Calculated properties

## zinc-blende GaN [F-43m]
r2SCAN, from the elastic constants results
vL (polycrystal): 7.53 km/s
polycrystalline shear wave velocity vs: 4.29 km/s
Debye temperature θD calculated from elastic constants: 622 K
observed: GaN (P63mc): transverse speed of sound 4.444 km/s (single crystal, average of measured single-crystal elastic constants); GaN (wurtzite, P63mc): longitudinal speed of sound 8 km/s, Debye temperature 600 K

## ordered Mg0.25Zn0.75O [Cm]
r2SCAN, from the elastic constants results
vL (polycrystal): 6.35 km/s
polycrystalline shear wave velocity vs: 2.97 km/s
Debye temperature θD calculated from elastic constants: 437 K

## Ruddlesden-Popper Ba2SnO4
r2SCAN, from the elastic constants results
vL (polycrystal): 5.29 km/s
polycrystalline shear wave velocity vs: 2.91 km/s
Debye temperature θD calculated from elastic constants: 379 K

## La4O4S3 [Amm2]
r2SCAN, from the elastic constants results
vL (polycrystal): 5.03 km/s
polycrystalline shear wave velocity vs: 2.65 km/s
Debye temperature θD calculated from elastic constants: 321 K

## ordered Mg0.5Zn0.5S [P-4m2]
r2SCAN, from the elastic constants results
vL (polycrystal): 5.85 km/s
polycrystalline shear wave velocity vs: 2.96 km/s
Debye temperature θD calculated from elastic constants: 353 K

## BaAs [P-62m]
r2SCAN, from the elastic constants results
vL (polycrystal): 3.51 km/s
polycrystalline shear wave velocity vs: 1.92 km/s
Debye temperature θD calculated from elastic constants: 192 K

## Rb2HfO3 [Pnma]
r2SCAN, from the elastic constants results
vL (polycrystal): 3.77 km/s
polycrystalline shear wave velocity vs: 1.97 km/s
Debye temperature θD calculated from elastic constants: 236 K

## BaY2PdO5 [P4/mbm]
r2SCAN, from the elastic constants results
vL (polycrystal): 5.98 km/s
polycrystalline shear wave velocity vs: 3.22 km/s
Debye temperature θD calculated from elastic constants: 443 K

## Na6MgCl8 [Fm-3m]
r2SCAN, from the elastic constants results
vL (polycrystal): 4.54 km/s
polycrystalline shear wave velocity vs: 2.66 km/s
Debye temperature θD calculated from elastic constants: 307 K

## SrY2O4 [Pnma]
r2SCAN, from the elastic constants results
vL (polycrystal): 6.31 km/s
polycrystalline shear wave velocity vs: 3.58 km/s
Debye temperature θD calculated from elastic constants: 482 K
observed: longitudinal speed of sound 6.175 km/s (polycrystal, 99% dense, ultrasonic pulse-echo), transverse speed of sound 3.479 km/s (polycrystal, 99% dense, ultrasonic pulse-echo), Debye temperature 471 K (polycrystal, from elastic constants, from room-temperature sound velocities, ultrasonic pulse-echo)

## LiMgBN2 [I-4m2]
r2SCAN, from the elastic constants results
vL (polycrystal): 8.16 km/s
polycrystalline shear wave velocity vs: 3.76 km/s
Debye temperature θD calculated from elastic constants: 521 K

## ScInO3 [P6_3cm]
r2SCAN, from the elastic constants results
vL (polycrystal): 6.69 km/s
polycrystalline shear wave velocity vs: 3.16 km/s
Debye temperature θD calculated from elastic constants: 450 K

## AgHg2BS4 [Pmn21]
r2SCAN, from the elastic constants results
vL (polycrystal): 3.85 km/s
polycrystalline shear wave velocity vs: 1.83 km/s
Debye temperature θD calculated from elastic constants: 221 K

## cubic InP [F-43m]
r2SCAN, from the elastic constants results
vL (polycrystal): 4.93 km/s
polycrystalline shear wave velocity vs: 2.70 km/s
Debye temperature θD calculated from elastic constants: 301 K
observed: longitudinal speed of sound 5.13 km/s (zincblende, 300 K), transverse speed of sound 3.08 km/s, Debye temperature 321 K (zincblende, 0 K)

## BaSrNiWO6 [F-43m]
r2SCAN+U, from the elastic constants results
vL (polycrystal): 5.93 km/s
polycrystalline shear wave velocity vs: 3.32 km/s
Debye temperature θD calculated from elastic constants: 470 K

## InSbO4 [P2_1/c]
r2SCAN, from the elastic constants results
vL (polycrystal): 6.76 km/s
polycrystalline shear wave velocity vs: 3.65 km/s
Debye temperature θD calculated from elastic constants: 513 K

## MgZnTeSe [R3m]
r2SCAN+rVV10, from the elastic constants results
vL (polycrystal): 4.14 km/s
polycrystalline shear wave velocity vs: 2.10 km/s
Debye temperature θD calculated from elastic constants: 230 K

## LuYO2(O2) [Cm]
r2SCAN, from the elastic constants results
vL (polycrystal): 5.94 km/s
polycrystalline shear wave velocity vs: 3.07 km/s
Debye temperature θD calculated from elastic constants: 436 K

## Al2BiAs [I-42d]
r2SCAN+D3, from the elastic constants results
vL (polycrystal): 4.51 km/s
polycrystalline shear wave velocity vs: 2.57 km/s
Debye temperature θD calculated from elastic constants: 283 K

## SNAS (Sr3Al3NbSi2O14)
r2SCAN, from the elastic constants results
vL (polycrystal): 6.70 km/s
polycrystalline shear wave velocity vs: 3.72 km/s
Debye temperature θD calculated from elastic constants: 527 K

## Ga2SnTe [I-42d]
r2SCAN, from the elastic constants results
vL (polycrystal): 3.85 km/s
polycrystalline shear wave velocity vs: 2.22 km/s
Debye temperature θD calculated from elastic constants: 235 K

## ordered Ga0.2Al0.8Sb [Imm2]
r2SCAN+rVV10, from the elastic constants results
vL (polycrystal): 4.74 km/s
polycrystalline shear wave velocity vs: 2.70 km/s
Debye temperature θD calculated from elastic constants: 288 K

## magnesiochromite (MgCr2O4)
r2SCAN+U, from the elastic constants results
vL (polycrystal): 8.11 km/s
polycrystalline shear wave velocity vs: 4.18 km/s
Debye temperature θD calculated from elastic constants: 635 K

## normal spinel MgAl2O4
r2SCAN+rVV10, from the elastic constants results
vL (polycrystal): 9.80 km/s
polycrystalline shear wave velocity vs: 5.44 km/s
Debye temperature θD calculated from elastic constants: 843 K
observed: longitudinal speed of sound 9700 m/s (spinel, average value), transverse speed of sound 5.471 km/s (spinel, single crystal, 298 K, Hill average from single-crystal elastic constants, ultrasonic pulse), Debye temperature 862 K (300 K, from elastic constants)